Calculated properties

[HSE06] AgCuHfSe3 (Cmcm), on the lattice of InCuHfSe3: calculated Eg = 0.79 eV
[LDA] 2H-WTe2 (#194), uniaxial strain ε = +0.8% along [0001] (remark: without LO-TO splitting): maximum zone-center phonon frequency (no LO-TO splitting) = 248 cm⁻¹
[PBEsol] Mg2MoPt3 (P4/mmm): V/N = 15.2 Å³ per atom
[M11] AlBP2 (#31), uniaxial strain ε = +2.4% along [001]: calculated Eg = 5.56 eV
[HSE06] HfNb2Mo3 (#65), using the TaNb2Mo3 cell parameters: average DOS within approximately ±0.2 eV of the Fermi level = 0.699 states/eV per atom
[optPBE-vdW] La3LuO6 (#156): ΔEf = -3.66 eV/atom
[HSE06] PtSbTe (#31): average DOS within approximately ±0.2 eV of the Fermi level = 0.433 states/eV per atom, Voigt–Reuss–Hill shear modulus = 30.12 GPa, Hill Young's modulus EH = 82.47 GPa, ν (Hill average) = 0.369, vL (polycrystal) = 3.814 km/s, transverse sound velocity vt of the polycrystalline aggregate = 1.738 km/s
[r²SCAN] Cs2AgRhCl6 (#164): lowest optical-branch frequency at the BZ center (negative for an imaginary mode) = 39.97 cm⁻¹, average high-frequency dielectric constant = 3.141, orientationally averaged refractive index in the long-wavelength limit = 1.772
[r²SCAN] Cs2MoO2S2 (#15), -3.6% isotropic strain within the (001) plane: a = 11.54 angstrom, length of lattice vector b = 7.454 angstrom, unit-cell parameter c = 10.14 angstrom, crystallographic density Dx = 3.898 g/cm^3, average distance from each atom to its closest neighbor = 2.245 angstrom, min. Cs–1NN distance = 3.016 angstrom
[r2SCAN+D3(BJ)] ZrTaSnS6 (#156), under 2 GPa (remark: without LO-TO splitting): maximum zone-center phonon frequency (no LO-TO splitting) = 386 cm⁻¹
[MACE-MPA-0 (machine-learned potential)] ZnCd2HgS3Se (#6): bulk modulus B = 50 GPa
[HSE06@PBE] Li3Sb (#225): calculated Eg = 1.19 eV [experiment: band gap 1.25 eV (β)]
[HSE06] ZrScRh10 (#12), uniaxial strain ε = -0.75% along [100]: average DOS within approximately ±0.4 eV of the Fermi level = 0.757 states/eV per atom, strain energy per atom = 0.596 meV/atom, stress along the uniaxial loading direction (positive for tension) = -1.678 GPa
[LDA] Pt3Si (#221): V/N = 14.2 Å³ per atom
[PET-OMAD-S (machine-learned potential)] Ag2S (P212121): V/N = 17.4 Å³ per atom [experiment: Ag2S (P21/c): volume 18.90 Å³/atom (diffraction)]
[LDA] Na6OTe2 (#225): CBM effective mass = 0.14 m_e